With r2SCAN, we obtain for CuCoAl2 (space group P4/mmm) an average volume per atom of 12.1 A^3/atom.
Calculations on HfTiO4 (space group I-4m2) with revPBE yield an average volume per atom of 13.2 A^3/atom.
Calculations on fluorite-type PtSn2 (space group Fm-3m) with PBEsol yield an average volume per atom of 22.4 A^3/atom. As measured, PtSn2 (Fm-3m) has a volume of 22.25 Å³/atom (diffraction).
With PBE, we obtain for HfAlC2 (space group P4/mmm) a θD from elastic constants of 527.9 K.
With r2SCAN+rVV10, we obtain for 1T-PtSe2 (space group P-3m1) (remark: doubtful: it relaxed to a cell whose proportions differ from the given one's by over 8%) a density of states within about 0.2 eV of the Fermi energy of 0.103 states/eV per atom.
With r2SCAN, we obtain for Cs3Mn2CrF12 (space group Amm2) (remark: doubtful: it includes the strain energy of another functional's geometry) a ΔEf of -3.04 eV/atom.
With PBEsol, we obtain for IrNiGeSi (space group Pm) (-2.25% biaxial strain in the (001) plane) a density of states within about 0.2 eV of the Fermi energy of 0.338 states/eV per atom, a strain energy Es of 13.70 meV/atom and a mean in-plane normal stress in the tension-positive convention of -7.168 GPa.
With vdW-DF-C09, we obtain for rhombohedral CrCl3 (uniaxial strain ∥ [11-20]: -1.5%) a maximum atom-resolved spin moment of 2.818 μ_B. When CrCl3 (R-3) is measured, the ordered moment is 2.86 μB (for Cr, at 5.5 K, by neutron diffraction, on a single crystal).
Calculations on half-Heusler ScNiSb with PBE yield a theoretical minimum vertical band gap of 1.228 eV.
With PBEsol, we obtain for BaPO3 (space group P2_1/c) a lattice parameter along the a axis of 6.179 Å, a b of 6.790 Å, a c lattice constant of 9.956 Å, a mass per unit volume of 4.106 g/cm^3, an avg. NN distance rNN of 1.774 Å and a β angle of the conventional unit cell of 123.1 °.
With PBE, we obtain for WMo3N4 (space group P-3m1) ((0001) in-plane biaxial strain of -2%) a density of states within about 0.2 eV of the Fermi energy of 0.375 states/eV per atom, a strain energy Es of 18.44 meV/atom and a mean in-plane normal stress in the tension-positive convention of -15.27 GPa.
With PBE0@PBE, we obtain for Cs2AgInCl6 double perovskite (space group Fm-3m) (+4.5% biaxial strain parallel to (001), zero out-of-plane strain) a theoretical minimum vertical band gap of 3.069 eV.